Computed values

Calculations on Hg substituting for Ga in InGaO3 (space group R32) (1 in 8) with DFT (PBEsol) (remark: doubtful) yield a net magnetic moment of the simulation cell (spin only) of 1 Bohr magnetons.

Calculations on hexagonal NbHfN2 (space group P-6m2, #187) with DFT (PBE) (remark: without LO-TO splitting) yield a top zone-centre optical mode of 624 cm^-1.

Calculations on the (001) facet of tetragonal chalcocite (Cu2S) (d_slab = 13.0 Å) with r2SCAN meta-GGA yield a CBM depth below vacuum of 3.39 eV. Measurements on Cu2S (phase not stated) find an electron affinity of 4.4 eV.

Calculations on Ni substituting for Cr in InCrO3 (space group R3c) (1 in 8) with DFT (PBEsol) (remark: doubtful: the moment doesn't fit the electron count, so bands are partly filled on this k-mesh) yield a net magnetic moment of the simulation cell (spin only) of 20.54 Bohr magnetons and a largest single-site spin moment (m_max) of 2.776 Bohr magnetons.

With LAK, we obtain for a calcium-on-lanthanum substitution (Ca_La) in orthorhombic AlLaO3 (space group Imma, #74) (Ca doping level: 25%) (remark: doubtful) a net magnetic moment of the simulation cell (spin only) of 0.005 Bohr magnetons and a largest single-site spin moment (m_max) of 0.001 Bohr magnetons.

Calculations on the (11-20) facet of hexagonal Al6NiRu (space group P-6m2, #187) (d_slab = 4.2 Å) with DFT-LDA yield a ⟨dNN⟩ of 2.431 Å, a distance between the top and bottom atomic planes of the slab of 2.731 Å and a minimum interatomic distance of 2.371 Å.

Calculations on Ge substituting for Si in alpha-quartz SiO2 (space group P3221) (1 in 9) with DFT-LDA yield a cell parameter a of 4.880 Å, a lattice constant c of 5.395 Å, an avg. dopant–NN distance (4 neighbors) of 1.727 Å and a volumetric strain based on volume per atom of 0.496 %.

With MACE-MPA-0 (machine-learned potential), we obtain for the (110) facet of rock-salt CaO (space group Fm-3m, #225) (d_slab = 6.8 Å) a surface energy of 1.41 J/m². In experiments on CaO (Fm-3m), the mean surface energy is 1.31 J/m² (298 K, surface enthalpy).

Calculations on cubic Pb3Sr (space group Pm-3m, #221) with DFT (PBE) yield a cell volume per atom of 32.3 Å³/atom. Measurements on Pb3Sr (P4/mmm) find a volume of 30.84 Å³/atom (diffraction).

With r2SCAN meta-GGA, we obtain for the (100) facet of tetragonal Fe2SrAs2 (space group I4/mmm, #139) (d_slab = 4.0 Å) (remark: doubtful: it includes the strain energy of another functional's geometry) a surface energy of 1.20 J/m².

With HSE06@PBE, we obtain for the (10-10) facet of wurtzite GaAs (d_slab = 10.4 Å) a computed Eg of 1.65 eV. Measurements on bulk GaAs (phase not stated) find a band gap of 1.4 eV (cesiated surface).

Calculations on a neutral native cobalt interstitial (Co_i) in orthorhombic NiCoIrSi6 (space group Imm2, #44) (supercell of 36 atoms) with DFT (PBE) yield a DOS near EF (about ±0.4 eV) of 0.245 states/eV per atom.

With rev-vdW-DF2, we obtain for a neutral platinum monovacancy (V_Pt) in rhombohedral PtTe (space group R-3m, #166) (supercell of 28 atoms) a mean outward relaxation of the nearest neighbours around the defect of -0.266 Å and a maximum atomic displacement in the host lattice of 0.369 Å.

With DFT (PBE), we obtain for iron at a substitutional site (Fe_Cr) in alpha-Cr (on 1 of 32 sublattice sites) a DOS near EF (about ±0.4 eV) of 0.834 states/eV per atom, a spin polarisation in the vicinity of the Fermi level of 6.81 %, a net magnetic moment of the simulation cell (spin only) of 2.289 Bohr magnetons and a largest single-site spin moment (m_max) of 1.614 Bohr magnetons.

Calculations on the (11-20) surface of Ga2BSbAs2 (space group P3m1) (3.9 Å film) with DFT (PBEsol) yield a VBM depth below vacuum of 5.14 eV.

Calculations on the (110) surface of Fe2CoNi (space group P4/mmm) (6.8 Å film) with DFT (PBE) yield a magnetization M of 1.86 μB per atom.